First-principles data

r2SCAN+rVV10 run on VOBr₂ (vanadyl dibromide) [Immm, No. 71] finished: calculated band gap = 0.48 eV
DD-r2SCANH with spin-orbit coupling run on BaY₂F₈ (BYF) [C2/m, No. 12] finished: calculated band gap = 12.48 eV
r2SCAN meta-GGA run on BaMn₃O₄ [Fm3̄m, No. 225] finished: calculated band gap = 0.00 eV
r2SCAN+rVV10 run on CaCdSn [P-62m] finished: calculated band gap = 0.00 eV
r2SCAN+rVV10 run on BaLaCuTe3 [Cmcm] finished: calculated band gap = 0.99 eV
r2SCAN meta-GGA run on KF (potassium fluoride) [Fm3̄m, No. 225] finished: calculated band gap = 6.91 eV [measured: band gap 10.9 eV]
HSE06 hybrid DFT run on CsMnO4 [I41/amd] finished: calculated band gap = 3.41 eV
DFT (PBE) run on TaNiB [Pnma] finished: calculated band gap = 0.00 eV
B3LYP run on RbF₃ [R3̄m, No. 166] finished: calculated band gap = 4.77 eV
r2SCANh run on CoF₃ (cobalt(III) fluoride) [C222₁, No. 20] finished: calculated band gap = 3.04 eV
r2SCAN meta-GGA run on Laves phase CsBi₂ [Fd3̄m, No. 227] finished: calculated band gap = 0.00 eV [measured: band gap 0 eV (a metal, no gap)]
HSE06 hybrid DFT run on K₂NaTiF₆ [Fm3̄m, No. 225] finished: calculated band gap = 3.27 eV
r2SCANh run on RbNbO₃ (rubidium niobate) [P4mm, No. 99] finished: calculated band gap = 2.92 eV
DD-r2SCANH with spin-orbit coupling run on Ba₂Bi₂O₇ [Imma, No. 74] finished: calculated band gap = 1.96 eV
HSE06 hybrid DFT run on Na2TeI6 [P-31c] finished: calculated band gap = 2.64 eV
HSE06 hybrid DFT run on CsCN (cesium cyanide) [R3m, No. 160] finished: calculated band gap = 6.17 eV
r2SCAN meta-GGA run on KBe2(BO3)F2 [R-3c] finished: calculated band gap = 6.94 eV [measured: KBe2(BO3)F2 (R32): optical gap 8.43 eV (UV absorption edge)]
r2SCAN+rVV10 run on Cs2LiScI6 [Fm-3m] finished: calculated band gap = 2.43 eV
HSE06 hybrid DFT run on S₃O₄Cl₆ [C2, No. 5] finished: calculated band gap = 4.07 eV
DFT (PBE) run on ScFePd₂ [I4/mmm, No. 139] finished: calculated band gap = 0.00 eV
DFT (PBE) run on LaPtAlO [P4/nmm] finished: calculated band gap = 0.00 eV
DD-r2SCANH with spin-orbit coupling run on NaLi₂NbO₄ [Pmn2₁, No. 31] finished: calculated band gap = 8.43 eV
an optimally tuned hybrid with spin-orbit coupling run on Na₂GeN₂ [Ibam, No. 72] finished: calculated band gap = 3.43 eV
r2SCAN meta-GGA run on vacancy-ordered double perovskite cesium hexabromopalladate [Fm3̄m, No. 225] finished: calculated band gap = 0.89 eV [measured: band gap 1.6 eV (vacancy-ordered perovskite, direct)]
G0W0 with spin-orbit coupling run on BaPb₂Cl₆ [P3̄m1, No. 164] finished: calculated band gap = 4.91 eV
r2SCAN meta-GGA run on ordered Cs₀.₅Li₁.₅Te [P3̄m1, No. 164] finished: calculated band gap = 2.86 eV
r2SCAN+rVV10 run on Ba₃(O₂)F₄ [C2/m, No. 12] finished: calculated band gap = 3.98 eV
DFT (PBE) run on LiEuAs [P6̄2m, No. 189] finished: calculated band gap = 0.00 eV
r2SCAN meta-GGA run on Fe₃Zn₂Ge [P6/mmm, No. 191] finished: calculated band gap = 0.00 eV
GW (G₀W₀@r2SCAN) run on Na3As-type sodium phosphide finished: calculated band gap = 1.57 eV
G0W0 with spin-orbit coupling run on Ba₂Bi₂O₂S₃ [C2/m, No. 12] finished: calculated band gap = 2.15 eV
DD-r2SCANH with spin-orbit coupling run on AgI (silver(I) iodide) [P3m1, No. 156] finished: calculated band gap = 1.84 eV [measured: AgI (phase not stated): band gap 2.8 eV (298 K)]